DFT results

| Compound | Symmetry | Functional | Remark | Result | expt. |
|---|---|---|---|---|---|
| cubic Laves phase LaAl2 | Fd-3m | RPBE | - | elastic stiffness coefficient c33 132 GPa; elastic stiffness coefficient c44 40.6 GPa; elastic stiffness coefficient c66 40.6 GPa | - |
| TbMnO3 | Pnma, No. 62 | BEEF-vdW | - | formation enthalpy -2.71 eV/atom | - |
| δ-AlO(OH) | Pmn2_1, No. 31 | vdW-DF-cx | - | volume 7.1 Å3/atom | volume 7.05 Å³/atom (diffraction) |
| skutterudite LaRu4Sb12 | - | rVV10 | - | effective isotropic shear modulus μ 45.9 GPa; isotropic Young's modulus 117 GPa; isotropic Poisson's ratio 0.276; elastic stiffness coefficient c11 174 GPa; elastic stiffness coefficient c12 44.1 GPa; elastic stiffness coefficient c13 44.1 GPa | C11 167.6 GPa (single crystal, 77 K, ultrasound) |
| Zn3In2S6 | P3m1, No. 156 | RPBE | - | volume 23.2 Å3/atom | volume 22.29 Å³/atom (diffraction) |
| ZrSiS | P4/nmm, No. 129 | LAK | - | bulk elastic modulus 123 GPa | bulk modulus 141 GPa (tetragonal PbFCl-type, high-pressure synchrotron XRD) |
| gray As | R-3m | PBE | - | effective isotropic shear modulus μ 24.9 GPa; isotropic Young's modulus 61.5 GPa; isotropic Poisson's ratio 0.235; elastic stiffness coefficient c11 121 GPa; elastic stiffness coefficient c12 41.6 GPa; elastic stiffness coefficient c13 27.2 GPa | Young's modulus 75.8 GPa, C11 130 GPa (trigonal, single crystal, 298 K), C12 30.3 GPa (single crystal, ultrasonic pulse echo), C13 62.3 GPa (α-As) |
| B2 CsCl | - | HSE06 | of the electrons alone, at long wavelengths | RI 1.62; Δn 0.000 | refractive index 1.606 (cubic, single crystal, at 10000 nm, 298 K) |
| M'-YTaO4 | P2/c | revPBE | - | formation enthalpy -3.10 eV/atom | formation enthalpy -2067 kJ/mol (M' monoclinic, powder, 298 K, oxide melt solution calorimetry with literature oxide enthalpies) |
| CdTe | - | SCAN | - | elastic stiffness coefficient c33 52.2 GPa; elastic stiffness coefficient c44 20.4 GPa; elastic stiffness coefficient c66 20.4 GPa | C44 19.94 GPa (zincblende, 298 K) |
| GdAlO3 perovskite | Pnma | r²SCAN+rVV10, with HSE06's ε∞ | - | static dielectric constant ε0 18.7 | static permittivity 18 (perovskite, ceramic, at microwave frequency) |
| T′-Nd2CuO4 | I4/mmm, No. 139 | rVV10 | - | unit-cell parameter a 3.998 angstrom; lattice parameter c 12.376 angstrom | a = 3.941, c = 12.163 Å (Nd2CuO4 type (T')) |
| tetragonal GeO2 | - | HSEsol | - | calculated direct band gap 4.04 eV | band gap 4.68 eV (rutile, 10 K, optical absorption) |
| TeCl4 | C2/c, No. 15 | HSEsol | - | calculated direct band gap 4.07 eV | - |
| K2B4O7 | P-1, No. 2 | r²SCAN | - | formation enthalpy -2.57 eV/atom | K2B4O7 (phase not stated): formation enthalpy -796.9 kcal/mol (polycrystal, 298 K, solution calorimetry) |
| C14 YOs2 | - | HSE06 | - | unit-cell parameter a 5.227 angstrom; lattice parameter c 8.971 angstrom | a = 5.307, c = 8.786 Å (MgZn2 type (C14)) |